{"compound": "monoclinic NiPtAg6Cu8", "space_group": "#6", "method": "PBEsol", "electronic DOS in a window of about ±0.4 eV centered on the Fermi energy [states/eV per atom]": 0.395, "formation energy referenced to the R3m phases of PtAg3Cu4 and NiAg3Cu4 [meV per atom]": -8.013}
{"compound": "rhombohedral In3AlO6", "space_group": "#146", "system": "Ge replacing In (Ge_In) (site 1 of 3), substituted fraction x = 1/12", "method": "PBEsol", "substitutional energy [eV]": 1.22}
{"compound": "monoclinic WGeSi", "space_group": "#8", "system": "Sb replacing Ge (Sb_Ge) (site 3 of 5), doped with 6.67% antimony", "method": "r²SCAN", "unit-cell edge length a [Å]": 8.024, "lattice constant b [Å]": 4.643, "unit-cell edge length c [Å]": 12.27, "average distance from the dopant site to its 10 nearest neighbors [Å]": 2.736, "relative change in volume per atom [%]": 1.236}
{"compound": "Ga3AlP3Sb", "space_group": "Pmm2", "method": "PBEsol", "average volume per atom [Å³ per atom]": 22.1}
{"compound": "rhombohedral InGa2AlO6", "space_group": "#146", "system": "neutral antisite Al on the In sublattice (Al_In), periodic cell with 40 atoms", "method": "HSE06@PBE", "calculated width of the largest electronic gap close to EF [eV]": 4.336, "calculated occupied-unoccupied gap [eV]": 4.336}
{"compound": "trigonal ZrTi2N3", "space_group": "#164", "method": "PBE", "electronic DOS in a window of about ±0.4 eV centered on the Fermi energy [states/eV per atom]": 0.393}
{"compound": "orthorhombic palladium disulfide", "space_group": "#61", "system": "freestanding sheet, 4-layer-thick film", "method": "rev-vdW-DF2", "IP [eV]": 5.11}
{"compound": "(10-10) delta-AuSn surface", "space_group": "#194", "system": "t_film = 7.5 Å", "method": "LDA", "electron work function [eV]": 4.34}
{"compound": "(11-20) rhombohedral Mn2STe surface", "space_group": "#160", "system": "t_film = 8.3 Å", "method": "PBE", "average nearest-neighbor distance ⟨dNN⟩ [Å]": 2.462, "height difference between the highest and lowest nuclei in the film [Å]": 7.285, "shortest interatomic distance d_min [Å]": 2.347}
{"compound": "W2B", "space_group": "I4/mcm", "system": "neutral O interstitial, under -2% of biaxial strain in the (001) plane, 24-atom cell, W-rich", "method": "PW91", "remark": "doubtful: it includes the strain energy of another functional's geometry", "energy of formation [eV]": 1.47}
{"compound": "(010) monoclinic zirconium(IV) oxide surface", "space_group": "#14", "system": "t_film = 7.9 Å", "method": "HSE06@PBE", "calculated Eg [eV]": 3.58, "lab value": "bulk ZrO2 (P21/c): band gap 5.5 eV"}
{"compound": "orthorhombic TiSnS4", "space_group": "#74", "method": "PET-OMAD-S (machine-learned potential)", "bulk modulus [GPa]": 42}
{"compound": "(110) cubic gallium(III) antimonide surface", "system": "t_film = 13.0 Å", "method": "HSE06@PBE", "IP [eV]": 4.73, "lab value": "ionisation energy 4.76 eV (single crystal, (110) face, photoelectric threshold)"}
{"compound": "(110) rock salt potassium hydride surface", "system": "t_film = 15.9 Å", "method": "PBEsol", "electron affinity [eV]": 0.82}
{"compound": "Hg2SSe", "space_group": "P3m1", "system": "(11-20) surface, 6.4 Å film", "method": "PBE+D3(BJ)", "electron affinity [eV]": 4.34}
{"compound": "hexagonal HfNb3C2N2", "space_group": "#187", "system": "S replacing N (S_N), substituted fraction x = 1/8", "method": "PBE", "unit-cell edge length a [Å]": 3.114, "unit-cell edge length c [Å]": 11.04, "average distance from the dopant site to its 6 nearest neighbors [Å]": 2.421, "relative change in volume per atom [%]": 3.005}